DFT results

(110) Ca₂IrLa surface (space group Pnma, #62), 8.9 Å thick film
functional: SevenNet-0 (machine-learned potential)
surface energy γ: 0.40 J/m²

(110) PdSiTi surface (space group Pnma, #62), 8.0 Å thick film
functional: PET-OMAD-S (machine-learned potential)
surface energy γ: 2.26 J/m²

B₂Cr₃ (space group P4/mbm, #127)
functional: PBEsol
average volume per atom: 8.7 A^3/atom

AlGa₂N₄Y (space group Pmm2, #25)
functional: HSE06
a-axis length: 3.291 Å
cell parameter along the b axis: 6.846 Å
c: 4.437 Å
density ρ: 5.173 g cm⁻³
average distance from each atom to its closest neighbor: 1.957 Å
mean interatomic distance between aluminum and its 4 nearest neighbouring atoms: 1.900 Å

BGa₂Mg₃Ru₃ (space group P31m, #157)
functional: HISS
near-Fermi-level density of states (DOS, window half-width ≈ 0.4 eV): 0.255 states/eV per atom

Cd₂Se₃Zn (space group Imm2, #44), point defect Au_{Cd}, 1 in every 10 substituted
functional: PBEsol
computed largest energy gap near the Fermi level: 0.357 eV
computed HOMO-LUMO gap: 0.000 eV
measured: undoped Cd2Se3Zn (alloy, P63mc): band gap 1.99 eV (295 K, photoluminescence)

AlRu₆Zr₅ (space group Immm, #71), point defect Vac_{Zr}⁰ (site 1 of 3), 24-atom simulation cell, with respect to the elemental phases
functional: PBEsol
E_form: 4.84 eV

(101̄0) Al₆Au₃Sr₂ surface (space group P6̄2m, #189), 13.7 Å thick film
functional: r2SCAN+SOC
work function: 3.19 eV

Nb2Si (space group I4/mcm), (100) surface, 6.1 Å film
functional: r2SCAN
work function: 3.55 eV

TiMo2Al (space group F-43m)
functional: r2SCAN+rVV10
near-Fermi-level density of states (DOS, window half-width ≈ 0.4 eV): 0.858 states/eV per atom

LaCuO3 (space group Pbcm), (010) surface, 12.6 Å film
functional: HSE06
surface energy γ: 0.98 J/m²

Ga₅GeHf₆Ta₄ (space group C2, #5), middle impurity pair
functional: N12
remark: doubtful: it includes the strain energy of another functional's geometry
E_int of the pair (< 0 for attraction): 0.026 eV